{"formula": "CdPb2Se3", "sg": "No. 164", "xc": "WC", "remark": "doubtful", "mean electron mass [electron masses]": 0.22}
{"formula": "fluorite-type CoSi2", "sg": "Fm-3m", "xc": "revPBE", "volume [Å³ per atom]": 13, "expt.": "volume = 12.87 Å³/atom (diffraction)"}
{"formula": "Zn2SnO4", "sg": "Pbam", "case": "+0.5% biaxial strain in the (001) plane", "xc": "r2SCAN", "volume [Å³ per atom]": 12}
{"formula": "GaScY6N8", "sg": "No. 12", "case": "-0.5% uniaxial strain parallel to [001]", "xc": "PBE", "longest distance from Y to its first shell of neighbours [Å]": 2.457, "mean transverse strain [%]": 0.114}
{"formula": "TaLaPb2O6", "sg": "No. 12", "case": "constrained to the Ba2LaTaO6 lattice", "xc": "HSE06@PBE", "computed band gap [eV]": 2.9}
{"formula": "2H-WSe2", "sg": "No. 194", "case": "+0.5% isotropic strain within the (0001) plane", "xc": "PBE+D3(BJ)", "lowest optical phonon at the zone centre (negative if imaginary) [cm⁻¹]": 25.90, "mean electronic relative permittivity": 13.12}
{"formula": "D022 Al3Ti", "case": "-0.8% uniaxial strain parallel to [110]", "xc": "PET-OMat-S (machine-learned potential)", "lowest optical phonon at the zone centre (negative if imaginary) [cm⁻¹]": 203.0}
{"formula": "TiHfGe2", "sg": "No. 38", "xc": "PBE", "volume [Å³ per atom]": 18}